Simulation summary

Within EAM (force field), a (100) slab of Co3Ag2Al [C2/m] (12.2-Å-thick slab) is found to have a surface energy of 1.48 J/m².
TiAg2F8 [P-3m1] was studied in mBEEF, where its DOS near E_F (about ±0.4 eV) equals 0.132 states/eV per atom.
Within r²SCAN, Cr3Si-type Ti3Pt is found to have a DOS near E_F (about ±0.4 eV) of 1.164 states/eV per atom.
Within PBEsol, a (110) slab of Ba2Sn3O8 [C2/m] (11.4-Å-thick slab) is found to have a surface energy of 0.80 J/m².
The (010) surface of In3GaPAs3 [Cm] (8.4 Å film) was studied in HSE06, where its theoretical electronic band gap equals 1.69 eV.
Within PBEsol, a neutral vacancy on the Pb sublattice (VPb) (next to 2 S and 2 Se) in PbCd3S3Se [Cm] (supercell size: 32 atoms) (remark: doubtful) is found to have a net spin magnetic moment per cell of 0.210 μ_B and a max. atomic spin moment m_s of 0.044 μ_B.
A neutral W vacancy (site 2 of 3) in NbW3S3Se5 [Cm] (24-atom cell) was studied in rMS-RPBEl (remark: doubtful: the cell, or its vacuum, may be too small for this result), where its DOS near E_F (about ±0.4 eV) equals 0.150 states/eV per atom.
A neutral Ag-on-Cu antisite defect (AgCu) in AgCu4Sn [F-43m] (supercell size: 24 atoms) was studied in r²SCAN, where its average outward displacement of the defect's nearest neighbors equals 0.076 Å and its displacement d_max of the most displaced host atom equals 0.088 Å.
rutile titanium(IV) oxide [P42/mnm] was studied in PBE0, where its G_Hill equals 127.1 GPa, its isotropic Young's modulus in the Voigt–Reuss–Hill (VRH) scheme equals 324.6 GPa, its elastic stiffness c11 equals 303.9 GPa, its elastic stiffness c12 equals 196.4 GPa, its elastic stiffness c13 equals 173.2 GPa and its elastic stiffness c33 equals 543.1 GPa. In the lab, it shows a shear modulus of 112.4 GPa (rutile, 298 K, isotropic average), a Young's modulus of 290 GPa (rutile), a C11 of 273 GPa (rutile, single crystal, 293 K), a C12 of 176 GPa (rutile, single crystal, 293 K), a C13 of 147 GPa (single crystal, 300 K) and a C33 of 484 GPa (single crystal, 300 K).
Within PBEsol, Ti on the Ca site (TiCa) in CaYAu2Ga4 [Amm2] (site fraction 1/4) is found to have a substitution energy of 1.50 eV.
Within HSE06, a (11-20) thin film of SrLaZn2Si2 (thickness ≈ 8 Å, indices referred to the ordered cell, Gd substituted for the outermost La) is found to have a net magnetization of 0.60 μB/atom.
Cu2ZnSnSSe3 [P1] was studied in HSE06, where its theoretical occupied-unoccupied gap equals 0.919 eV.
Within PBEsol, a (100) slab of Tl2HgSnTe4 [I-42m] (16.8-Å-thick slab) is found to have a surface energy of 0.20 J/m².
Within TM, a (10-11) slab of Co2PdNi2 [R-3m] (8.8-Å-thick slab) is found to have a WF of 4.70 eV.
Within TASK, HfV3Co4Si4 [Pm] is found to have a DOS near E_F (about ±0.4 eV) of 0.639 states/eV per atom.
NbMo3S4Se4 [Pmm2] was studied in GFN1-xTB (tight binding), where its DOS near E_F (about ±0.4 eV) equals 0.449 states/eV per atom.
Within r²SCAN, NaTl2CrCl6 [P-3m1] is found to have an electron band mass of 1.71 mₑ.
Rb4Zn2PbSn [Amm2] was studied in vdW-DF-cx, where its electron band mass equals 0.46 mₑ.
Within HSE06, a (11-20) slab of Mg2Pb3S4Se [R-3m] (6.0-Å-thick slab) is found to have a conduction band minimum below the vacuum level of 4.17 eV.
Within r²SCAN, a (001) slab of SrMgAu [Pnma] (4.5-Å-thick slab) is found to have a surface energy of 0.61 J/m².
Within PET-OMat-S (machine-learned potential), Zn2In3 [P4/mbm] is found to have a lowest zone-center optical phonon frequency (negative if imaginary) of 26.78 cm⁻¹.
Within r²SCAN, a (110) slab of TaVW4 [P4/mmm] (6.7-Å-thick slab) is found to have an average nearest-neighbor distance of 2.668 Å, a slab thickness between the outermost nuclei of 4.552 Å and a shortest nearest-neighbor distance of 2.632 Å.
Within rVV10, a neutral vacancy on the S sublattice (VS) (site 1 of 3) in HfPt2S3Se3 [P3m1] (36-atom cell, chemical potentials of the pure elements) is found to have an energy of formation of 2.11 eV.
Within MACE-MPA-0 (machine-learned potential), BaPtZn [P-6m2] is found to have a formation enthalpy of -0.65 eV/atom.
Within r²SCAN, P on the C site (PC) in Sc8C3Se3O [R-3m] (site fraction 1/6) is found to have a substitution energy of -0.76 eV.
TaIr3 [R-3m] was studied in SevenNet-0 (machine-learned potential), where its G_Hill equals 52.42 GPa, its isotropic Young's modulus in the Voigt–Reuss–Hill (VRH) scheme equals 149.1 GPa, its elastic stiffness c11 equals 407.9 GPa, its elastic stiffness c12 equals 279.9 GPa, its elastic stiffness c13 equals 285.6 GPa and its elastic stiffness c33 equals 362.7 GPa.
Ti on the Y site (TiY) (next to 3 Ca, 12 Mg and 1 Y) in CaMg8Y3 [P3m1] (site fraction 1/9) was studied in TASK (remark: doubtful), where its net spin magnetic moment per cell equals 3.304 μ_B.
Within PBEsol+D3(BJ), the (100) surface of CrB-type YGe [Cmcm] (6.4 Å film) is found to have a surface energy of 2.15 J/m².
SrRuP [P4/nmm] was studied in MS1 (remark: doubtful: it includes the strain energy of another functional's geometry), where its formation enthalpy equals -0.80 eV/atom.
Ti5Te [Cmmm] was studied in PBEsol+DMFT, where its maximum dynamically screened moment of a d shell in the paramagnetic state equals 0.616 μ_B, its maximum short-time (τ = 0) d-shell moment equals 1.766 μ_B and its quasiparticle mass renormalisation equals 1.366.
The (110) surface of Ta4WRu [P4/mmm] (9.0 Å film) was studied in r2SCAN+SOC, where its WF equals 4.66 eV.
Within WC, Sc2Te3 (scandium sesquitelluride) [R-3] is found to have a G_Hill of 26.66 GPa, an isotropic Young's modulus in the Voigt–Reuss–Hill (VRH) scheme of 65.16 GPa, an elastic stiffness c11 of 70.40 GPa, an elastic stiffness c12 of 20.21 GPa, an elastic stiffness c13 of 24.83 GPa and an elastic stiffness c33 of 71.29 GPa.